Computed values

- Zr3CN2 (space group I4/mmm): PET-OMat-S (machine-learned potential) formation energy -1.55 eV per atom
- YLi5 (space group P6/mmm, No. 191): PBEsol density of states within about 0.2 eV of the Fermi level 0.845 states/eV per atom, Drude plasma energy (mean over directions) 3.991 eV, Drude plasma energy (in the basal plane) 3.700 eV, Drude plasma energy (along c) 4.518 eV, resistivity times mean free path, ρλ (mean over directions) 12.77 10⁻¹⁶ Ω m², resistivity times mean free path, ρλ (in the basal plane) 13.98 10⁻¹⁶ Ω m²
- BP (space group P-6m2): WC density of states within about 0.2 eV of the Fermi level 0.308 states/eV per atom, mean Fermi velocity 14.11 10⁵ m/s, energy relative to the zinc blende structure 1258 meV/atom
- rocksalt MgO: LDA Poisson's ratio (Hill average) 0.187, longitudinal speed of sound in a polycrystal 9.771 km/s, transverse speed of sound in a polycrystal 6.060 km/s, elastic Debye temperature 955.5 K [observed: Poisson's ratio 0.18 (295 K, Voigt-Reuss-Hill average of measured elastic constants), longitudinal speed of sound 9.699 km/s (rock salt, 298 K, Hill average of single-crystal elastic constants, ultrasonic pulse), transverse speed of sound 6.046 km/s (rock salt, 298 K, Hill average from single-crystal constants, ultrasonic pulse), Debye temperature 946 K (limit as T approaches 0 K)]
- CaGaSiH (space group P3m1, No. 156), (0001)-plane biaxial strain: +3%: PBEsol elastic constant C44 37.48 GPa, energy relative to the unstrained cell 15.78 meV/atom, Poisson's ratio (Hill average) 0.173, longitudinal speed of sound in a polycrystal 5.445 km/s, transverse speed of sound in a polycrystal 3.422 km/s, elastic Debye temperature 435.6 K
- TiH2 (space group P42/mnm, No. 136): WC density of states within about 0.2 eV of the Fermi level 0.353 states/eV per atom
- TiSiC2 (space group P3m1, No. 156), under uniaxial strain of -1% in the [0001] direction: PBEsol lowest optical phonon at the zone centre (negative if imaginary) 203.9 cm⁻¹, mean lattice thermal conductivity at 300 K 87.09 W/(m K), lattice thermal conductivity across the c axis at 300 K 100.1 W/(m K), lattice thermal conductivity along the c axis at 300 K 61.15 W/(m K), mean lattice thermal conductivity at 300 K with a single isotope of each element 92.93 W/(m K)
- Sr2PdO3 (space group Immm, No. 71): PBEsol elastic Debye temperature 430.3 K
- beta-Li3Sb: PBEsol+D3(BJ) mean electron effective mass 0.38 electron masses
- alpha-Al, (001)-plane biaxial strain: -0.75%: PBE+D4 density of states within about 0.2 eV of the Fermi level 0.374 states/eV per atom, mean Fermi velocity 14.82 10⁵ m/s, Drude plasma energy (mean over directions) 12.44 eV, Drude plasma energy (in the basal plane) 12.41 eV, Drude plasma energy (along c) 12.49 eV, resistivity times mean free path, ρλ (mean over directions) 5.014 10⁻¹⁶ Ω m² [observed: unstrained Al (Fm-3m): plasma energy 12.5 eV (Drude fit to optical data), plasma energy 15.3 eV (Drude fit to optical data), product of resistivity and mean free path 7.6 10⁻¹⁶ Ω m² (single crystal, by Fuchs' model, residual resistivity against thickness); unstrained Al (fcc, Fm-3m): plasma energy 14.75 eV (optical)]
- Ta2Nb3 (space group R-3m, No. 166), constrained to the Ta2Mo3 lattice: PBE theoretical band gap 0.00 eV
- RbSnAs (space group P63mc, No. 186): LDA volume 31.4 Å³ per atom
- antiperovskite CdCNi3 (space group Pm-3m, No. 221): PET-OMAD-S (machine-learned potential) bulk modulus 197 GPa
- Mo2CAl (space group P-6m2, No. 187), constrained to the Mo2CSi lattice: r²SCAN resistivity from phonons at 300 K (in the basal plane) 27.27 μΩ cm, resistivity from phonons at 300 K (along c) 79.71 μΩ cm, electron-phonon coupling constant λ 0.615, electrons' mean free path at 300 K 3.299 nm
- BaCd2As2 (space group C2/m, No. 12): HSE06@PBE theoretical band gap 0.91 eV [observed: BaCd2As2 (CaAl2Si2-type trigonal, P-3m1): band gap 0.4 eV (ceramic, four-probe electrical resistivity versus temperature)]
- fluorite-type CoSi2 (space group Fm-3m, No. 225): optB88-vdW volume 12.9 Å³ per atom [observed: volume 12.87 Å³/atom (diffraction)]
- Mg2Cd (space group Cmcm, No. 63): LAK density of states within about 0.4 eV of the Fermi level 0.252 states/eV per atom
- B2 RuAl (space group Pm-3m): r²SCAN resistivity at 300 K 6.9 μΩ cm [observed: resistivity 14.3 μΩ cm (polycrystal, 300 K, van der Pauw)]
- NaNCO (space group R3m, No. 160): LDA theoretical smallest direct gap 4.492 eV
- CrB-type NiB, (100) plane strained biaxially by -3.6%, remaining dimensions unchanged: PBEsol mean distance to the nearest neighbour 1.865 Å, shortest distance from B to its first shell of neighbours 1.735 Å, longest distance from B to its first shell of neighbours 1.735 Å
- W5Ti3 (space group R32): PBEsol formation energy 0.05 eV per atom
- rocksalt CsF: PBEsol (remark: without LO-TO splitting) highest zone-center phonon frequency 118 cm⁻¹ [observed: CsF (Fm-3m): highest zone-centre phonon 127 cm⁻¹ (film, far-infrared transmission)]
- LaCu2 (space group P6/mmm, No. 191): r²SCAN volume 20.6 Å³ per atom [observed: volume 20.81 Å³/atom (diffraction)]
- antifluorite Rb2Te (space group Fm-3m): PBE (remark: doubtful) hole mass (harmonic mean over directions) 2.365 m_e